HSE06@PBE predicts that a sheet of SnPtSSe3 (space group C2/m) (2 layers) has a calculated bandgap energy of 1.1 eV.
PBE gives the (001) E-phase TiNiSi surface (10.5 Å film) a work function Φ of 3.9 eV.
SevenNet-0 (machine-learned potential) gives Ge_In in Zr2InC MAX phase (1 in 8) a substitutional energy of -0.1 eV.
PBE gives the (110) surface of ZrPtSi (space group F-43m) (4.3 Å film) a surface energy γ of 1.9 J m⁻².
MACE-MPA-0 (machine-learned potential) predicts that GaScIn2O6 (space group R3) has a V/N of 12 Å³ per atom.
PBEsol predicts that the (001) Ni3Al4 surface (space group C2/m) (4.5 Å film) has an average nearest-neighbor distance of 2.377 Å, a slab thickness between the outermost nuclei of 2.861 Å and a minimum nearest-neighbour distance of 2.372 Å.
r2SCAN+D4 gives the (110) surface of MgAg2La (space group Fm-3m) (7.6 Å film) a work function Φ of 2.9 eV.
EAM (force field) predicts that the (010) MoFeAl6 surface (space group C2/m) (5.5 Å film) has a surface energy γ of 1.2 J m⁻².
PBE+D3(BJ) gives an atomically thin sheet of Mo3S5Se (space group Cm) (1 layer) a calculated bandgap energy of 1.7 eV.
PET-OMat-S (machine-learned potential) gives the (010) ordered Zr1.5Ti0.5N surface (space group Amm2) (15.4 Å film) a surface energy γ of 1.9 J m⁻².
HSE06 gives ordered HgSe0.75S0.25 (space group P-43m) a calculated bandgap energy of 0.2 eV.
WC gives a neutral Ga-on-In antisite (site 3 of 4) in In4GaAs5 (space group Cm) (30-atom cell, from the pure elements) (remark: doubtful: it includes the strain energy of another functional's geometry) a formation energy of 0.0 eV.
Experiment gives C (graphene, P63/mmc) a work function of 4.6 eV (monolayer). r²SCAN gives an atomically thin sheet of hexagonal graphite (carbon) (5 layers) (remark: doubtful) a work function Φ of 4.4 eV.
PBE+D3(BJ) predicts that NbMo3S3Se2Te3 (space group Pm) (remark: doubtful) has a density of states N(E) averaged over approximately EF ± 0.4 eV of 0.295 states/eV per atom.
PBEsol predicts that ordered Hg0.5Cd0.5Te (space group P-4m2) (remark: doubtful) has a GH of 10.98 GPa, a polycrystalline Young's modulus (Hill) of 30.28 GPa, an elastic modulus C11 of 59.46 GPa, an elastic modulus C12 of 28.61 GPa, an elastic modulus C13 of 37.15 GPa and an elastic modulus C33 of 50.62 GPa.
PET-OMat-S (machine-learned potential) predicts that the (010) surface of Zr4CN3 (space group C2/m) (4.9 Å film) has a surface energy γ of 2.7 J m⁻².